Simulation summary

When Cu<sub>3</sub>AgSi<sub>2</sub>Se<sub>6</sub> (P1) is calculated with DFT-PBEsol, the calculated bandgap energy is 0.44 eV. When InGaS<sub>3</sub> (Cmc2<sub>1</sub>) is calculated with PET-MAD-S 1.6+D3(BJ) (machine-learned potential), the cell volume per atom is 22.1 Å3/atom. When CaLa<sub>2</sub>Mg (P4/mmm) is calculated with DFT-r2SCAN, the cell volume per atom is 35.8 Å3/atom. When CaAgO2 (C2/m) is calculated with DFT-r2SCAN, the elastic-constant Debye temperature T<sub>D</sub> is 409.0 K. Measurements on unstrained C (diamond, Fd-3m) find an electronic permittivity of 5.67 (square of refractive index, optical refractive index) and a refractive index of 2.41 (red light). We ran DFT-PBEsol on cubic diamond (C) (ε<sub>biax</sub> = +1.5% in the (110) plane) and found that its lowest optical phonon frequency at Γ (imaginary shown as negative) is 1250 1/cm, its mean electronic dielectric constant ε<sub>∞</sub> is 5.924 and its long-wavelength index of refraction (isotropic average) is 2.434. We ran PET-MAD-S 1.6 (machine-learned potential) on GaAl<sub>3</sub>P<sub>2</sub>Sb<sub>2</sub> (R3m) (remark: without LO-TO splitting) and found that its highest-frequency Γ mode without LO–TO splitting is 432 1/cm. When Li2Nb2Se3O (P3m1) is calculated with DFT-r2SCAN, the calculated E<sub>g</sub>^dir is 1.286 eV. As measured, InAs (P63mc) has a highest zone-centre phonon of 217.2 cm⁻¹ (nanostructure, 78 K, Raman scattering). When wurtzite InAs (P63mc) (-1% uniaxial strain along [11-20]) is calculated with DFT-PBEsol (remark: without LO-TO splitting), the highest-frequency Γ mode without LO–TO splitting is 215 1/cm. When In<sub>3</sub>GaP<sub>3</sub>As (Pm) (ε<sub>biax</sub> = -1.5% in the (001) plane) is calculated with PET-OMAD-S+D3(BJ) (machine-learned potential), the lowest optical phonon frequency at Γ (imaginary shown as negative) is 48.28 1/cm. When Pt2SOTe2 (Cm) is calculated with rVV10, the cell volume per atom is 19.7 Å3/atom. Experimentally, unstrained PdO (P42/mmc) has a volume of 12.23 Å³/atom (diffraction). When palladinite (PdO) (+3% strain applied along the [001] axis) is calculated with MACE-MPA-0 (machine-learned potential), the cell volume per atom is 12.9 Å3/atom. We ran optPBE-vdW on V3S5Se (P3m1) (on the lattice of Mo3S5Se) and found that its calculated bandgap energy is 0.00 eV. We ran DFT-PBEsol on CaYCuS<sub>3</sub> (C2/m) and found that its lowest optical phonon frequency at Γ (imaginary shown as negative) is 39.32 1/cm. We ran PBEsol+D3(BJ) on RbNa<sub>2</sub>CuS<sub>2</sub> (I4/mmm) and found that its formation energy is -0.93 eV atom⁻¹. We ran TM on PbCu2O2 (I41/amd) and found that its formation energy is -0.61 eV atom⁻¹. As measured, CrFeCoGa (F-43m) has a saturation moment per atom of 0.5175 μB (cubic quaternary Heusler, LiMgPdSn type, 8 K, magnetisation isotherm). We ran MGGAC on LiMgPdSn-type CrFeCoGa (remark: doubtful: the cells may be in different spin or electronic states, so their differences needn't come from the stated change) and found that its magnetic moment is 1.04 μB/atom. When α-Zn2V2O7 (C2/c) (+2.25% shear strain between [010] and [100]) is calculated with DFT-HSE06, the calculated E<sub>g</sub>^dir is 4.139 eV. We ran PET-OMAD-S (machine-learned potential) on TaNbAsBi (Pc) and found that its formation energy is -0.05 eV atom⁻¹. When LiRh<sub>2</sub>Ga (Fm-3m) (lattice fixed to that of LiRh<sub>2</sub>Al) is calculated with DFT-r2SCAN, the mean nearest-neighbour distance is 2.542 Å and the average distance from the Ga site to its 8 nearest neighbors is 2.542 Å. We ran DFT-PBEsol on ZrIr<sub>2</sub>Ga (I4/mmm) (lattice fixed to that of TiIr<sub>2</sub>Ga) and found that its basal-plane ρλ is 59.80 10⁻¹⁶ Ω m² and its (ρλ)_c is 5.317 10⁻¹⁶ Ω m². We ran DFT-PBEsol on ScAuAg (I4mm) (-2% strain applied along the [110] axis) and found that its DOS within ~0.2 eV of E<sub>F</sub> is 0.359 states/eV per atom, its ⟨v<sub>F</sub>⟩ is 5.489 10⁵ m/s, its elastic strain energy is 4.487 meV/atom and its uniaxial tensile stress (negative in compression) is -4.022 GPa. When TaMoVCrC2 (P4mm) (+1% uniaxial strain along [110]) is calculated with PET-OMat-S (machine-learned potential), the cell volume per atom is 11.7 Å3/atom. When YNi<sub>4</sub>Ge (Cmmm) is calculated with DFT-r2SCAN, the DOS within ~0.2 eV of E<sub>F</sub> is 0.632 states/eV per atom. In the lab, unstrained BaZrO3 (cubic perovskite, Pm-3m) shows a smallest direct gap of 5.3 eV (Gamma-Gamma). We ran B3PW91 on cubic BaZrO<sub>3</sub> (+2% strain along [001], no Poisson relaxation) and found that its calculated E<sub>g</sub>^dir is 5.141 eV.